Experimentally, NbSe2 (P63/mmc) has a work function of 5.9 eV. According to r²SCAN+D3(BJ), a sheet of 2H-NbSe2 in P63/mmc (3 layers) has a work function φ of 5.76 eV.
At the PW91 level, the (0001) surface of 4H-C (12.4 Å film, hydrogen-capped) shows an E$_{surf}$ with the bulk solid and H$_2$ molecules as reference states of -1.059 J/m^2.
According to optB86b-vdW, a sheet of Nb1 S4 W1 in #8 (1 layer) has a DOS within ~0.2 eV of E$_F$ of 0.465 states/eV per atom.
At the GGA-PBEsol level, the (11$\bar{2}$0) surface of C4 Si3 Sn1 in #156 (4.8 Å film) shows a work function φ of 5.04 eV.
At the GGA-PBEsol level, C1 Hf3 N2 in #11 shows a formation energy per atom of -1.71 eV/atom.
At the r²SCAN level, the (11$\bar{2}$0) surface of ferroelectric LiTaO$_3$ in #161 (10.3 Å film) shows a conduction band minimum below the vacuum level of 3.10 eV.
According to GGA-PBE, the (110) surface of zinc-blende BeS in #216 (15.5 Å film) has a conduction band minimum below the vacuum level of 3.68 eV.
Measurements on In0.5Ga0.5N (alloy, wurtzite, P63mc) find a band gap of 1.75 eV (film, 295 K, optical absorption). According to HSE06@PBE, the (100) surface of Ga1 In1 N2 in #31 (6.7 Å film) has a theoretical E$_g$ (direct) of 1.954 eV.